Calculated properties

Calculations on rock-salt AgBr (-0.5% (111) biaxial strain) with hybrid DFT (HSE06) yield a calculated smallest direct gap of 3.990 eV. Experiment gives unstrained AgBr (phase not stated) a smallest direct gap of 4.44 eV (4.2 K, exciton peak plus binding energy, optical absorption).
With PBE0@PBE, we obtain for SnGeSi2O8 (Pm) (+2.4% uniaxial deformation along [001], cell otherwise fixed) a calculated smallest direct gap of 4.745 eV.
With HSE06@PBE, we obtain for Mo2Se3Te (P3m1) (uniaxial strain ∥ [11-20]: +1%) a calculated smallest direct gap of 1.640 eV. In the lab, Mo2Se3Te (alloy, P63/mmc) shows an optical gap of 1.42 eV (1 layer, photoluminescence peak).
Calculations on CsPbBr2I (P4/mmm) (+1.6% biaxial strain in (100), no Poisson relaxation) with DFT-PBEsol yield a calculated smallest direct gap of 1.327 eV.
Calculations on rock-salt NaI (at a pressure of 0.5 GPa) with GW (G0W0@PBE) yield a calculated smallest direct gap of 5.640 eV. Measurements on NaI (Fm-3m) at ambient pressure find a band gap of 5.96 eV (from Wannier series limit, n=1 and 2 lines, optical exciton series).
With PBE0@PBE, we obtain for CaF2 (Fm-3m) a calculated smallest direct gap of 10.60 eV. When it is measured, the smallest direct gap is 11.7 eV (fluorite, single crystal, Γ15-Γ1 interband transition, above exciton peak, reflection spectra).
With PBE+D3(BJ), we obtain for SnSSe (P3m1) (lattice fixed to that of ZrSSe) a calculated smallest direct gap of 1.415 eV.
Calculations on Sn2InTaO6 (P4/mmm) with DFT-PBE yield a calculated smallest direct gap of 1.802 eV.
Calculations on AgYSe2 (P3m1) with GW (G0W0@PBE) yield a calculated smallest direct gap of 1.651 eV.
Calculations on a two-dimensional crystal of Ga4Se3S (strained +0.5% along both in-plane axes) with DFT-PBEsol yield a calculated smallest direct gap of 2.159 eV.
Calculations on marcasite-type RuP2 (Pnnm) (+3% biaxial strain in the (100) plane) with DFT (r2SCAN) yield a calculated smallest direct gap of 1.119 eV.
With DFT (LDA), we obtain for PbSiC2 (P-4m2) a calculated smallest direct gap of 2.223 eV.